{"formula": "tetragonal Li2Cd5", "sg": "P4/mbm", "xc": "PET-OMAD-S (machine-learned potential)", "E_form [eV atom⁻¹]": -0.13}
{"formula": "NaSbO3", "sg": "P4/mbm", "xc": "MACE-MPA-0+D3(BJ) (machine-learned potential)", "elastic tensor component C44 [GPa]": 96.19}
{"formula": "SnGeS2", "case": "sheet, -0.75% uniaxial strain in its plane, at right angles to a shortest lattice vector", "xc": "rev-vdW-DF2", "strain energy per atom [meV/atom]": 0.132, "uniaxial membrane stress (negative in compression) [N/m]": -0.174}
{"formula": "rhombohedral silver indium selenide (AgInSe2)", "sg": "R3m", "xc": "PET-MAD-S 1.6 (machine-learned potential)", "volume per atom [Å³ per atom]": 28.2, "experiment": "AgInSe2 (I-42d): volume = 27.00 Å³/atom (diffraction)"}
{"formula": "tetragonal ordered W0.75Mo0.25O3", "sg": "P4", "case": "(001)-plane biaxial strain: -1%", "xc": "GGA-PBE", "remark": "doubtful", "electron effective mass m* [m0]": 0.25}
{"formula": "orthorhombic Sr2BiNbO6", "sg": "Amm2", "xc": "r2SCAN+rVV10", "volume per atom [Å³ per atom]": 22.4}
{"formula": "hexagonal ordered Sn0.5Ge0.5", "sg": "P6_3/mmc", "xc": "GGA-PBE", "E_form [eV atom⁻¹]": 0.20}
{"formula": "hexagonal MoCoSi", "sg": "P-62m", "xc": "MACE-MPA-0 (machine-learned potential)", "E_form [eV atom⁻¹]": -0.46}
{"formula": "AlN", "sg": "Fm-3m", "xc": "GW (G0W0 from PBE)", "computed minimum vertical band gap [eV]": 7.301, "experiment": "AlN (F-43m): smallest direct gap = 5.93 eV (film, spectroscopic ellipsometry)"}
{"formula": "BiSbS3", "case": "2D slab", "xc": "PET-MAD-S 1.6+D3(BJ) (machine-learned potential)", "wavenumber of the lowest-lying optical phonon at the Brillouin zone centre (negative if imaginary) [cm^-1]": 42.17}
{"formula": "tetragonal perovskite strontium stannate", "case": "(100) biaxial strain, ε∥ = +3%, ε⊥ = 0", "xc": "r²SCAN", "average nearest-neighbor distance [Å]": 2.203, "minimum distance from Sn to its nearest neighbors [Å]": 2.075, "longest center-to-vertex distance in the Sn coordination polyhedron [Å]": 2.122}
{"formula": "CuAg2TeS3I", "sg": "Cm", "xc": "GGA-PBE", "wavenumber of the lowest-lying optical phonon at the Brillouin zone centre (negative if imaginary) [cm^-1]": 26.58}
{"formula": "HfGeO4", "sg": "I41/a", "xc": "PET-OMat-S (machine-learned potential)", "volume per atom [Å³ per atom]": 10.5, "experiment": "volume = 10.34 Å³/atom (diffraction)"}
{"formula": "monoclinic PtNi3Si4", "sg": "Pm", "case": "5 GPa", "xc": "GGA-PBE", "density of states N(E) averaged over approximately EF ± 0.2 eV [states/eV per atom]": 0.286}
{"formula": "ordered GeSe0.5Te0.5", "case": "2D slab, biaxial strain ε∥ = +0.5%", "xc": "rev-vdW-DF2", "ionisation energy [eV]": 4.53}
{"formula": "trigonal Ta2V3CN4", "sg": "P3m1", "case": "(10-10)-plane biaxial strain: -1.2%", "xc": "PET-OMat-S (machine-learned potential)", "volume per atom [Å³ per atom]": 9.5}
{"formula": "hexagonal CuCd4As3", "sg": "P-6m2", "xc": "DFT-LDA", "density of states N(E) averaged over approximately EF ± 0.2 eV [states/eV per atom]": 0.336}
{"formula": "Mo2Se3Te", "sg": "Imm2", "case": "-1.5% biaxial strain in the (010) plane", "xc": "r2SCAN+rVV10", "remark": "doubtful", "harmonic average of the effective mass of holes over crystal directions [m0]": 0.882}
{"formula": "gallium arsenide (GaAs)", "xc": "PBE+D3(BJ)", "computed VBM–CBM gap [eV]": 0.42, "experiment": "band gap = 1.42 eV (zincblende, 297 K, earlier measurement quoted from literature)"}
{"formula": "monoclinic lead metagermanate (PbGeO3)", "sg": "Cm", "case": "under uniaxial strain of +2% in the [100] direction", "xc": "HSE06@PBE", "computed minimum vertical band gap [eV]": 1.213}
{"formula": "tetragonal FePdCo2", "sg": "I4/mmm", "xc": "EAM (force field)", "volume per atom [Å³ per atom]": 12.3}
{"formula": "rhombohedral copper gallium sulfide (CuGaS2)", "sg": "R-3m", "xc": "DFT-LDA", "density of states N(E) averaged over approximately EF ± 0.2 eV [states/eV per atom]": 0.368, "avg. Fermi velocity vF [10⁵ m/s]": 4.266, "polycrystalline shear modulus in the Voigt-Reuss-Hill approximation [GPa]": 50.69, "VRH Young's modulus [GPa]": 131.6, "elastic tensor component C11 [GPa]": 180.6, "elastic tensor component C12 [GPa]": 73.05}
{"formula": "trigonal ordered Mg0.5Zn0.5Se", "sg": "P3m1", "xc": "r²SCAN", "remark": "doubtful: it includes the strain energy of another functional's geometry", "E_form [eV atom⁻¹]": -1.14}
{"formula": "monoclinic Ru2PdNiSi8", "sg": "P2/m", "xc": "r²SCAN", "density of states N(E) averaged over approximately EF ± 0.4 eV [states/eV per atom]": 0.338}